Calculated properties

PET-OMat-S (machine-learned potential) predicts that HfZr₅N₆ [P-62m] has a VRH shear modulus G of 105.1 GPa, a Young's modulus (Voigt–Reuss–Hill average) of 269.9 GPa, a C11 of 332.2 GPa, a C12 of 164.2 GPa, a C13 of 108.5 GPa and a C33 of 458.7 GPa. PET-MAD-S 1.6 (machine-learned potential) predicts that FrNbF6 [R-3] has a VRH shear modulus G of 8.09 GPa, a Young's modulus (Voigt–Reuss–Hill average) of 20.84 GPa, a C11 of 32.48 GPa, a C12 of 15.42 GPa, a C13 of 7.14 GPa and a C33 of 26.08 GPa. PET-OMAD-S (machine-learned potential) gives Ta4NbMo [Amm2] a VRH shear modulus G of 32.36 GPa, a Young's modulus (Voigt–Reuss–Hill average) of 91.57 GPa, a highest Gamma-point phonon wavenumber of the calculated cell of 201.6 cm⁻¹, a formation energy referenced to the Cmmm phases of Nb₅Mo and Ta₅Mo of -6.951 meV/atom, a Poisson's ratio (Voigt–Reuss–Hill average) of 0.415 and a longitudinal sound velocity v_l (polycrystalline) of 3.893 km s⁻¹. MACE-MPA-0+D3(BJ) (machine-learned potential) predicts that BaMg₂N₂O₈ [P-3] has a VRH shear modulus G of 23.08 GPa, a Young's modulus (Voigt–Reuss–Hill average) of 60.78 GPa, a C11 of 115.4 GPa, a C12 of 49.91 GPa, a C13 of 26.44 GPa and a C33 of 77.97 GPa. PET-OMat-S (machine-learned potential) predicts that Zr12Mn2CuAu [Cmmm] has a VRH shear modulus G of 37.52 GPa, a Young's modulus (Voigt–Reuss–Hill average) of 100.0 GPa, a highest Gamma-point phonon wavenumber of the calculated cell of 207.0 cm⁻¹, a formation energy referenced to the Cmmm phases of Zr₆MnAu and Zr₆MnCu of 2.768 meV/atom, a Poisson's ratio (Voigt–Reuss–Hill average) of 0.333 and a longitudinal sound velocity v_l (polycrystalline) of 4.475 km s⁻¹. PET-OMAD-S (machine-learned potential) predicts that Cs₂ZnCdAs₂ [P-4m2] has a VRH shear modulus G of 14.29 GPa, a Young's modulus (Voigt–Reuss–Hill average) of 34.98 GPa, a formation energy referenced to the P4/nmm phases of CsCdAs and CsZnAs of 20.75 meV/atom, a Poisson's ratio (Voigt–Reuss–Hill average) of 0.224, a longitudinal sound velocity v_l (polycrystalline) of 2.663 km s⁻¹ and a speed of sound (shear waves, polycrystal) of 1.588 km s⁻¹. MACE-MPA-0 (machine-learned potential) predicts that Pt₂NiGe₄ [R-3m] has a VRH shear modulus G of 33.42 GPa, a Young's modulus (Voigt–Reuss–Hill average) of 91.63 GPa, a C11 of 140.3 GPa, a C12 of 97.73 GPa, a C13 of 92.74 GPa and a C33 of 244.6 GPa. PET-OMat-S (machine-learned potential) predicts that Pt₁₂Si₃Ge [Cm] has a VRH shear modulus G of 50.93 GPa, a Young's modulus (Voigt–Reuss–Hill average) of 140.7 GPa, a highest Gamma-point phonon wavenumber of the calculated cell of 381.6 cm⁻¹, a formation energy referenced to the C2/m phases of Pt₃Si and Pt₃Ge of 2.497 meV/atom, a Poisson's ratio (Voigt–Reuss–Hill average) of 0.381 and a longitudinal sound velocity v_l (polycrystalline) of 3.955 km s⁻¹. PET-OMat-S (machine-learned potential) predicts that Al₂GeTe [I-42d] has a VRH shear modulus G of 26.57 GPa, a Young's modulus (Voigt–Reuss–Hill average) of 67.01 GPa, a C11 of 71.65 GPa, a C12 of 34.66 GPa, a C13 of 34.19 GPa and a C33 of 71.37 GPa. PET-OMat-S (machine-learned potential) predicts that HgPbTe₂ [P4/mmm] has a VRH shear modulus G of 15.42 GPa, a Young's modulus (Voigt–Reuss–Hill average) of 41.17 GPa, a formation energy referenced to the Fm-3m phases of PbTe and HgTe of 37.65 meV/atom, a Poisson's ratio (Voigt–Reuss–Hill average) of 0.335, a longitudinal sound velocity v_l (polycrystalline) of 2.710 km s⁻¹ and a speed of sound (shear waves, polycrystal) of 1.350 km s⁻¹. PET-OMAD-S (machine-learned potential) predicts that Ta₄Mo [I4/m] has a VRH shear modulus G of 51.85 GPa, a Young's modulus (Voigt–Reuss–Hill average) of 142.6 GPa, a C11 of 255.9 GPa, a C12 of 163.2 GPa, a C13 of 149.7 GPa and a C33 of 275.9 GPa. PET-OMat-S (machine-learned potential) gives Ti₃VRu₈Ni₄ [I4/mmm] a VRH shear modulus G of 97.22 GPa, a Young's modulus (Voigt–Reuss–Hill average) of 254.8 GPa, a highest Gamma-point phonon wavenumber of the calculated cell of 256.7 cm⁻¹, a formation energy referenced to the P4/mmm phases of VRu₂Ni and TiRu₂Ni of -1.807 meV/atom, a Poisson's ratio (Voigt–Reuss–Hill average) of 0.311 and a longitudinal sound velocity v_l (polycrystalline) of 6.042 km s⁻¹. PET-OMat-S (machine-learned potential) predicts that RuFeCoGa [F-43m] has a VRH shear modulus G of 82.51 GPa, a Young's modulus (Voigt–Reuss–Hill average) of 215.5 GPa, a C11 of 250.4 GPa, a C12 of 152.3 GPa, a C44 of 116.9 GPa and a Poisson's ratio (Voigt–Reuss–Hill average) of 0.306. MACE-MPA-0 (machine-learned potential) predicts that Zr₄CuAu₃AlGa₃ [R3m] has a VRH shear modulus G of 37.16 GPa, a Young's modulus (Voigt–Reuss–Hill average) of 99.71 GPa, a highest Gamma-point phonon wavenumber of the calculated cell of 253.1 cm⁻¹, a formation energy referenced to the P-43m phases of Zr₄Au₄AlGa₃ and Zr₄Cu₄AlGa₃ of 3.931 meV/atom, a Poisson's ratio (Voigt–Reuss–Hill average) of 0.342 and a longitudinal sound velocity v_l (polycrystalline) of 4.254 km s⁻¹. SevenNet-0 (machine-learned potential) predicts that Mn₂NiAl₃ [P4/mmm] has a VRH shear modulus G of 49.69 GPa, a Young's modulus (Voigt–Reuss–Hill average) of 133.6 GPa, a C11 of 218.8 GPa, a C12 of 99.89 GPa, a C13 of 132.6 GPa and a C33 of 144.8 GPa. PET-OMat-S (machine-learned potential) predicts that La₃Fe₂N₃P₂ [I4/mmm] has a VRH shear modulus G of 83.52 GPa, a Young's modulus (Voigt–Reuss–Hill average) of 210.6 GPa, a C11 of 240.2 GPa, a C12 of 96.28 GPa, a C13 of 90.64 GPa and a C33 of 286.6 GPa. PET-OMat-S (machine-learned potential) gives YScCr₂O₈ [I-4m2] a VRH shear modulus G of 48.11 GPa, a Young's modulus (Voigt–Reuss–Hill average) of 128.2 GPa, a C11 of 202.0 GPa, a C12 of 63.92 GPa, a C13 of 88.98 GPa and a C33 of 284.0 GPa. EAM (force field) gives Co₃Pd₂Ni₃ [R3m] a VRH shear modulus G of 57.63 GPa, a Young's modulus (Voigt–Reuss–Hill average) of 154.5 GPa, a C11 of 258.2 GPa, a C12 of 122.6 GPa, a C13 of 103.5 GPa and a C33 of 277.1 GPa. SevenNet-0 (machine-learned potential) gives Mo (molybdenum) a VRH shear modulus G of 15.98 GPa, a Young's modulus (Voigt–Reuss–Hill average) of 46.95 GPa, a C11 of 321.0 GPa, a C12 of 217.3 GPa, a C44 of 5.20 GPa and a Poisson's ratio (Voigt–Reuss–Hill average) of 0.469. Measurements on it find a shear modulus of 125.6 GPa (bcc, polycrystal, 298 K), a Young's modulus of 332 GPa (nanoindentation), a C11 of 460 GPa (bcc, single crystal, 298 K), a C12 of 176 GPa (bcc), a C44 of 110 GPa (bcc, single crystal, 298 K) and a Poisson's ratio of 0.307. PET-OMat-S (machine-learned potential) gives Ti₂TaSi₆ [C222] a VRH shear modulus G of 108.8 GPa, a Young's modulus (Voigt–Reuss–Hill average) of 263.1 GPa, a Poisson's ratio (Voigt–Reuss–Hill average) of 0.210, a longitudinal sound velocity v_l (polycrystalline) of 7.191 km s⁻¹, a speed of sound (shear waves, polycrystal) of 4.359 km s⁻¹ and a Debye temperature derived from elastic moduli of 590.2 K. PET-OMat-S+D3(BJ) (machine-learned potential) gives Ba2Pd2Se3S [Pm] a VRH shear modulus G of 18.06 GPa, a Young's modulus (Voigt–Reuss–Hill average) of 47.15 GPa, a highest Gamma-point phonon wavenumber of the calculated cell of 296.0 cm⁻¹, a formation energy referenced to the Cmcm phases of BaPdS₂ and BaPdSe₂ of 5.113 meV/atom, a Poisson's ratio (Voigt–Reuss–Hill average) of 0.305 and a longitudinal sound velocity v_l (polycrystalline) of 3.336 km s⁻¹. MACE-MPA-0 (machine-learned potential) predicts that Cd2Hg4Zn6Te3Se9 [Fmm2] has a VRH shear modulus G of 16.83 GPa, a Young's modulus (Voigt–Reuss–Hill average) of 44.86 GPa, a highest Gamma-point phonon wavenumber of the calculated cell of 196.4 cm⁻¹, a formation energy referenced to the Pmm2 phases of CdHg₂Zn₃Se₆ and CdHg₂Zn₃Te₆ of 11.84 meV/atom, a Poisson's ratio (Voigt–Reuss–Hill average) of 0.333 and a longitudinal sound velocity v_l (polycrystalline) of 3.316 km s⁻¹. hybrid DFT (HSE06) gives Fr3Ag3Sb2 [R-3m] a VRH shear modulus G of 5.28 GPa, a Young's modulus (Voigt–Reuss–Hill average) of 14.20 GPa, a C11 of 23.35 GPa, a C12 of 8.66 GPa, a C13 of 11.14 GPa and a C33 of 29.72 GPa. GFN1-xTB (tight binding) gives In₂Al₃GaP₄As₂ [C2] a VRH shear modulus G of 26.25 GPa, a Young's modulus (Voigt–Reuss–Hill average) of 69.83 GPa, a highest Gamma-point phonon wavenumber of the calculated cell of 401.0 cm⁻¹, a formation energy referenced to the Imm2 phases of InAl₂P₂As and InGa₂P₂As of -20.94 meV/atom, a Poisson's ratio (Voigt–Reuss–Hill average) of 0.330 and a Vickers hardness (empirical model) of 3.964 GPa.